HSE06 predicts that barium silver hafnium sulfide (BaAg₂HfS₄) (I222) has a theoretical band gap of 1.7 eV.
PBEsol gives Co3NiGa4Ge4 (I-42m) (remark: not the ground state) a theoretical band gap of 0.0 eV.
PET-OMAD-S (machine-learned potential) gives Ga2BP3 (Cmc21) (-0.75% uniaxial strain along [010]) a volume of 17 Å³ per atom.
HSE06 predicts that Cs1 F6 K1 P1 (P3m1) has a theoretical band gap of 0.0 eV.
r2SCAN gives hafnium niobium titanium nitride (HfNb₃Ti₂N₆) (P3m1) a volume of 10 Å³ per atom.
HSE06 predicts that Mn2InC2 (Cmmm) (remark: not the ground state) has a density of states within about 0.2 eV of the Fermi level of 0.276 states/eV per atom, a spin polarisation near the Fermi level of -7.36 % and a largest spin moment on one atom of 4.125 μB.
r2SCAN predicts that ordered W₁.₅Mo₀.₅Ru (Cmmm) (fixed Nb₃MoRu₂ cell) has a density of states within about 0.2 eV of the Fermi level of 0.896 states/eV per atom.
r2SCAN predicts that PbCd3S4 (Cm) (+3% biaxial strain in the (100) plane) has a lowest optical phonon at the zone centre (negative if imaginary) of 31.30 cm⁻¹.
HLE16 gives Be1 Cd1 S1 Se1 (R3m) an electron effective mass of 0.26 electron masses.
PBEsol predicts that the Mg-Au-Pd compound MgAuPd₂ (P4/mmm) (remark: without LO-TO splitting) has a highest zone-center phonon of 251 cm⁻¹.
rVV10 gives S5 Sn3 Te1 (P3m1) (fixed Zr₃S₅Te cell) (remark: without LO-TO splitting) a highest zone-center phonon of 325 cm⁻¹.
HSE06 predicts that Cd1 Li2 Se2 Sn1 Te2 (Fmm2) has a formation energy of -0.8 eV per atom.
HSE06 gives Al2 B3 P5 (Imm2) a theoretical band gap of 0.9 eV.
LDA predicts that CdSiF6 (R-3) (remark: doubtful: it includes the strain energy of another functional's geometry) has a formation energy of -3.0 eV per atom.
PBEsol predicts that tantalum niobium silicide (Ta₂NbSi₆) (C222) has a phonon-limited resistivity at 300 K of 32 μΩ cm.
r²SCAN+SOC predicts that ordered Ba₂Sb₀.₅P₀.₅ (P4/mmm) has a density of states within about 0.2 eV of the Fermi level of 0.551 states/eV per atom.
AM05 gives rhombohedral lanthanum ferrite (R3̄c) ((0001) plane strained biaxially by -2.4%) a magnetic moment of 0.7 μB per atom. As measured, unstrained LaFeO3 (orthorhombic perovskite, Pnma) has a saturation moment per atom of 0.0088 μB (single crystal, in a saturating field, weak ferromagnetic moment of canted antiferromagnet).
SevenNet-l3i5 (machine-learned potential) predicts that the Lu-Cu compound LuCu₂ (Fd3̄m) has a lowest optical phonon at the zone centre (negative if imaginary) of 88.96 cm⁻¹.
MACE-MPA-0 (machine-learned potential) predicts that Pt2InGa (P4/mmm) (remark: without LO-TO splitting) has a highest zone-center phonon of 170 cm⁻¹.
HSE12+SOC gives ordered ZrNbAl₀.₇₅Ga₀.₂₅ (Amm2) a theoretical band gap of 0.0 eV.
r²SCAN+rVV10 predicts that niobium vanadium nitride (Nb₂V₄N₃) (C2) has a theoretical band gap of 0.0 eV.
r2SCAN gives ordered GeS₀.₂Se₀.₆Te₀.₂ (R3m) a lowest optical phonon at the zone centre (negative if imaginary) of 34.94 cm⁻¹.
HISS predicts that hexagonal yttrium disilicide (+1.2% uniaxial deformation along [11̄00]) has a volume of 19 Å³ per atom. In the lab, unstrained YSi2 (P6/mmm) shows a volume of 17.53 Å³/atom (diffraction).
r²SCAN+D3(BJ) gives cupric oxide (CuO) (Pnma) a density of states within about 0.4 eV of the Fermi level of 0.561 states/eV per atom and a highest zone-centre vibration of the computed cell of 577.6 cm⁻¹.